DFT results

Task: estimate the DFT (PBE) result for GeSb2Te4 [R-3m] (+1.5% biaxial strain in the (10-10) plane) (remark: doubtful).
Answer: density of states within about 0.2 eV of the Fermi energy 0.332 states/eV per atom

Task: estimate the DFT (PBEsol) result for hexagonal Cr<sub>2</sub>SbTe [No. 187] (+2.4% biaxial strain in (0001), no Poisson relaxation).
Answer: density of states within about 0.2 eV of the Fermi energy 0.565 states/eV per atom, mean Fermi velocity ⟨v<sub>F</sub>⟩ 4.111 10⁵ m/s, spin polarisation near the Fermi level 31.06 %, maximum spin magnetic moment on a single atom 3.065 μ_B, strain energy 11.91 meV atom⁻¹ and mean in-plane normal stress in the tension-positive convention 3.818 GPa

Q: What does WC give for Heusler InAu<sub>2</sub>Y [No. 225]?
A: The density of states within about 0.2 eV of the Fermi energy is 0.426 states/eV per atom and the mean Fermi velocity ⟨v<sub>F</sub>⟩ is 8.312 10⁵ m/s.

Task: estimate the SCAN result for a sheet of AlCuAsI (biaxially strained in plane by +1.2%).
Answer: density of states within about 0.2 eV of the Fermi energy 0.489 states/eV per atom

Task: estimate the DFT (PBE) result for layered perovskite Sr2MoO4 [I4/mmm].
Answer: density of states within about 0.2 eV of the Fermi energy 0.365 states/eV per atom

Q: What does optB88-vdW give for In4P3Cl3 [P-1] (-1% biaxial strain in the (001) plane)?
A: The density of states within about 0.2 eV of the Fermi energy is 0.384 states/eV per atom, the strain energy is 1.060 meV atom⁻¹ and the mean in-plane normal stress in the tension-positive convention is -0.672 GPa.

Q: What does DFT (PBE) give for rock salt titanium(IV) carbide [No. 225]?
A: The density of states within about 0.2 eV of the Fermi energy is 0.151 states/eV per atom, the mean Fermi velocity ⟨v<sub>F</sub>⟩ is 5.675 10⁵ m/s, the Voigt–Reuss–Hill shear modulus is 178.3 GPa, the VRH-averaged elastic modulus E is 432.1 GPa, the c<sub>11</sub> is 511.7 GPa and the c<sub>12</sub> is 119.2 GPa.
In the lab, TiC (Fm-3m) shows a shear modulus of 183 GPa (polycrystal, 298 K), a Young's modulus of 450 GPa (fcc), a C11 of 500 GPa (cubic, single crystal, 298 K) and a C12 of 113 GPa (cubic, single crystal, 298 K).

Q: What does revTPSS give for Co2Ni2As3P [Pmm2] (at 20 GPa)?
A: The density of states within about 0.2 eV of the Fermi energy is 0.530 states/eV per atom.

Task: estimate the DFT (PBEsol) result for tetragonal Zr<sub>2</sub>HF [No. 115] (at 6 gigapascals).
Answer: density of states within about 0.2 eV of the Fermi energy 0.420 states/eV per atom

Q: What does DFT (PBEsol) give for rhombohedral Co<sub>3</sub>GeSnS<sub>2</sub> [No. 166] (biaxial ε<sub>∥</sub> = -0.5%, (0001) plane)?
A: The density of states within about 0.2 eV of the Fermi energy is 0.629 states/eV per atom, the spin polarisation near the Fermi level is 5.56 %, the maximum spin magnetic moment on a single atom is 0.107 μ_B, the strain energy is 0.658 meV atom⁻¹ and the mean in-plane normal stress in the tension-positive convention is -1.071 GPa.

Q: What does DFT (LDA) give for TaSi [P63/mmc] (at 1.5 GPa)?
A: The density of states within about 0.2 eV of the Fermi energy is 0.808 states/eV per atom.

Q: What does DFT (PBEsol) give for orthorhombic Sn<sub>3</sub>SiGe<sub>2</sub> [No. 44] (remark: doubtful)?
A: The density of states within about 0.2 eV of the Fermi energy is 0.088 states/eV per atom.

Task: estimate the DFT (PBEsol) result for rhombohedral GeHf<sub>3</sub>C<sub>3</sub>Sn [No. 160].
Answer: density of states within about 0.2 eV of the Fermi energy 0.248 states/eV per atom

Q: What does DFT (PBE) give for tetragonal PbSc<sub>2</sub>SrO<sub>6</sub> [No. 123]?
A: The density of states within about 0.2 eV of the Fermi energy is 0.973 states/eV per atom.

Task: estimate the vdW-DF-cx result for orthorhombic CdPbO<sub>2</sub> [No. 51] (remark: doubtful: it relaxed to a cell whose proportions differ from the given one's by over 8%).
Answer: density of states within about 0.2 eV of the Fermi energy 0.093 states/eV per atom, Voigt–Reuss–Hill shear modulus 26.61 GPa, VRH-averaged elastic modulus E 73.62 GPa, Poisson's ratio (Hill) 0.383, aggregate compressional wave velocity V<sub>P</sub> 3.869 km/s and transverse acoustic velocity v<sub>T</sub> in polycrystalline form 1.683 km/s

Task: estimate the LAK result for rutile-type iridium(IV) oxide (uniaxial [100] strain of -2.4%).
Answer: density of states within about 0.2 eV of the Fermi energy 0.506 states/eV per atom

Q: What does DFT (PBE) give for Sb2GaP2As [P3m1]?
A: The density of states within about 0.2 eV of the Fermi energy is 0.199 states/eV per atom.

Task: estimate the DFT (PBE) result for monoclinic FeNi [No. 12] (uniaxial [001] strain of -1.6%).
Answer: density of states within about 0.2 eV of the Fermi energy 0.862 states/eV per atom, mean Fermi velocity ⟨v<sub>F</sub>⟩ 3.013 10⁵ m/s, spin polarisation near the Fermi level -62.77 %, maximum spin magnetic moment on a single atom 2.623 μ_B, strain energy 2.275 meV atom⁻¹ and σ<sub>uniaxial</sub> (tensile > 0) -3.911 GPa
In experiments on unstrained FeNi (alloy, Fm-3m), the ordered moment is 2.6 μB (for Fe, neutron diffuse scattering).

Q: What does DFT (PBEsol) give for orthorhombic ZrGe<sub>2</sub> (zirconium digermanide) [No. 70]?
A: The density of states within about 0.2 eV of the Fermi energy is 0.333 states/eV per atom.

Task: estimate the DFT (PBEsol) result for tetragonal W<sub>2</sub>Nb [No. 139] (biaxial ε<sub>∥</sub> = -1.6%, (001) plane).
Answer: density of states within about 0.2 eV of the Fermi energy 0.418 states/eV per atom

Q: What does DFT (PBE) give for tetragonal NiIrHf<sub>2</sub> [No. 123]?
A: The density of states within about 0.2 eV of the Fermi energy is 0.940 states/eV per atom and the mean Fermi velocity ⟨v<sub>F</sub>⟩ is 3.608 10⁵ m/s.

Task: estimate the DFT (r2SCAN) result for RuGe [P63/mmc] (started as NiAs type).
Answer: density of states within about 0.2 eV of the Fermi energy 0.529 states/eV per atom and structural energy difference relative to the P213 form 130.2 meV atom⁻¹

Task: estimate the DFT (PBE) result for tetragonal AlCoRuTa [No. 99].
Answer: density of states within about 0.2 eV of the Fermi energy 0.576 states/eV per atom and mean Fermi velocity ⟨v<sub>F</sub>⟩ 3.154 10⁵ m/s

Task: estimate the DFT (PBEsol) result for trigonal Al<sub>2</sub>Hf<sub>4</sub>CN [No. 164] (biaxial ε<sub>∥</sub> = -2.4%, (0001) plane).
Answer: density of states within about 0.2 eV of the Fermi energy 0.347 states/eV per atom

Task: estimate the DFT (PBEsol) result for NbN [Fm-3m].
Answer: density of states within about 0.2 eV of the Fermi energy 0.481 states/eV per atom

Q: What does PBE+D3 give for trigonal GaIn<sub>2</sub>Sb<sub>3</sub> [No. 156] (remark: doubtful)?
A: The density of states within about 0.2 eV of the Fermi energy is 0.035 states/eV per atom.

Q: What does SCAN give for gamma′-AlPt<sub>3</sub> (under uniaxial strain of +3% in the [110] direction, other dimensions fixed)?
A: The density of states within about 0.2 eV of the Fermi energy is 0.572 states/eV per atom and the mean Fermi velocity ⟨v<sub>F</sub>⟩ is 3.849 10⁵ m/s.

Task: estimate the WC result for orthorhombic W<sub>2</sub>Si<sub>3</sub> [No. 69].
Answer: density of states within about 0.2 eV of the Fermi energy 0.500 states/eV per atom

Q: What does DFT (LDA) give for hexagonal AuPt [No. 187] (remark: doubtful)?
A: The density of states within about 0.2 eV of the Fermi energy is 0.511 states/eV per atom.

Q: What does DFT (PBEsol) give for TaNbN2 [P4/mmm] (remark: doubtful)?
A: The density of states within about 0.2 eV of the Fermi energy is 0.442 states/eV per atom and the mean Fermi velocity ⟨v<sub>F</sub>⟩ is 8.233 10⁵ m/s.

Q: What does DFT (PBE) give for Fe2PtMn [I4/mmm] (remark: not the ground state)?
A: The density of states within about 0.2 eV of the Fermi energy is 0.743 states/eV per atom, the mean Fermi velocity ⟨v<sub>F</sub>⟩ is 3.820 10⁵ m/s, the spin polarisation near the Fermi level is -38.24 % and the maximum spin magnetic moment on a single atom is 3.589 μ_B.

Task: estimate the WC result for tetragonal MoLi<sub>5</sub>NAs<sub>2</sub> [No. 123].
Answer: density of states within about 0.2 eV of the Fermi energy 0.423 states/eV per atom